DFT results

Zr2Al (I4/mcm) | PBEsol | formation energy: -0.3 eV atom⁻¹
AuCuF6 (R-3) | r2SCAN | wavenumber of the lowest-lying optical phonon at the Brillouin zone centre (negative if imaginary): 78.35 cm^-1
PtTe2 (P-3m1), +1% uniaxial strain along [11-20] | LDA | cell volume per atom: 24 Å³/atom [experiment: unstrained PtTe2 (P-3m1): volume 24.43 Å³/atom (diffraction)]
Hf3Si (Pm-3m), on the lattice of Ti3Si | HSE06 | calculated E_g: 0.0 eV
InAl3N3As (R3m) | MACE-MPA-0 (machine-learned potential) | cell volume per atom: 14 Å³/atom
Sr2PtPd3 (R-3m) | r2SCAN+SOC | cell volume per atom: 20 Å³/atom
Ga5N4Sb (Imm2) | HSE06 | formation energy: -0.2 eV atom⁻¹
BaCaAs2 (P-6m2) | PBEsol | wavenumber of the lowest-lying optical phonon at the Brillouin zone centre (negative if imaginary): 93.84 cm^-1
Y2VFeO2Se4 (C2/m) | PBEsol | average bond length from V to its 2 closest atoms: 1.919 Å | average bond length from Fe to its 2 closest atoms: 2.381 Å
W2RuNi (Pmm2), +2% uniaxial strain along [001] | r2SCAN | lattice parameter along the a axis: 2.734 Å | b lattice parameter: 4.314 Å | lattice constant c: 4.773 Å | crystallographic density D_x: 15.56 g/cm³ | mean nearest-neighbour distance: 2.655 Å | distance from tungsten to the closest atom in its first coordination shell: 2.638 Å
CoRh2Ni3Zn6 (Immm) | PBEsol | bulk modulus K: 185 GPa
ZrTi2TaGe2 (P4mm) | r2SCAN | resistivity ρ at 300 K: 32 uOhm cm
MgCuZn2 (Cmmm), on the lattice of MgAgZn2 | r2SCAN | calculated E_g: 0.0 eV
Ba2CoO3 (Immm) | rigid-ion Morse (force field) (remark: doubtful: it relaxed to a cell whose proportions differ from the given one's by over 8%) | wavenumber of the lowest-lying optical phonon at the Brillouin zone centre (negative if imaginary): 61.34 cm^-1
ZnCN2 (zinc carbodiimide) (R-3m) | vdW-DF-cx | cell volume per atom: 11 Å³/atom [experiment: ZnCN2 (I-42d): volume 13.16 Å³/atom (293 K, diffraction)]
Ca2PbS3 (P-3m1) | PET-MAD-S 1.6 (machine-learned potential) | c44: 46.09 GPa | Hill-averaged Poisson ratio: 0.241 | longitudinal sound velocity v_l (polycrystalline): 4.951 km s⁻¹ | transverse sound velocity v_t of the polycrystalline aggregate: 2.893 km s⁻¹ | Debye temperature from elastic constants: 328.9 K
KNa2MgH5 (Immm) | PET-OMat-S (machine-learned potential) | formation energy: -0.2 eV atom⁻¹
BaCaMg (P4/nmm) | HSE06 (remark: without LO-TO splitting) | ω_max(Γ): 182 cm^-1
Ga2Sc3N5 (C2/m) | LC-ωPBE | calculated E_g: 6.8 eV
CdNb2O6 (C2/m) | HSE06 | calculated minimum direct band gap: 5.019 eV
TaP2 (tantalum diphosphide) (P6/mmm) | HSE06 | DOS near E_F (about ±0.2 eV): 0.495 states/eV per atom | average band velocity magnitude at E_F: 7.922 10⁵ m/s
Ag6As2O6SeS (R3) | rMS-RPBEl | calculated minimum direct band gap: 0.980 eV
ZrSn2S6 (R-3) | HSE06+D3(BJ) | bulk modulus K: 41 GPa
Ag2ZnTiS4 (I-4) | PBEsol | Debye temperature from elastic constants: 215.4 K